We ran GGA-PBEsol on ScGa2Cu3O6 (space group C2/m) (remark: doubtful: it relaxed to a cell whose proportions differ from the given one's by over 8%) and found that its ε_s is 12.4.
We ran HSE on ScZrN (space group P-6m2) (+1.5% biaxial strain in the (11-20) plane) and found that its calculated VBM–CBM gap is 0.00 eV.
When TiW2Ru (space group Immm) is calculated with GGA-PBEsol, the average volume per atom is 15.0 Å3/atom.
When HfFeIrTl (space group F-43m) is calculated with LDA, the density of states within about 0.2 eV of the Fermi energy is 0.345 states/eV per atom and the mean Fermi speed is 2.491 10⁵ m/s.
When Al3PAsSb (space group Cm) is calculated with GGA-PBEsol, the lowest zone-center optical phonon frequency (negative if imaginary) is 73.05 cm-1.
We ran r²SCAN on Rb2PdC2 (space group P-3m1) (on the lattice of K2PdC2) and found that its calculated VBM–CBM gap is 1.85 eV. Measurements on Rb2PdC2 (P-3m1) find an optical gap of 2.77 eV (at the absorption edge's inflection point, at an unstated temperature, by diffuse reflectance, on a powder).
We ran MS0 on MgLaNi2P2 (space group P-3m1) and found that its density of states within about 0.2 eV of the Fermi energy is 0.433 states/eV per atom.
When Ti3Mo2Zn (space group P4/mmm) is calculated with HSE, the density of states within about 0.2 eV of the Fermi energy is 0.856 states/eV per atom, the C11 is 224.2 GPa, the C12 is 137.3 GPa, the C13 is 95.95 GPa, the C33 is 211.8 GPa and the C44 is -45.92 GPa.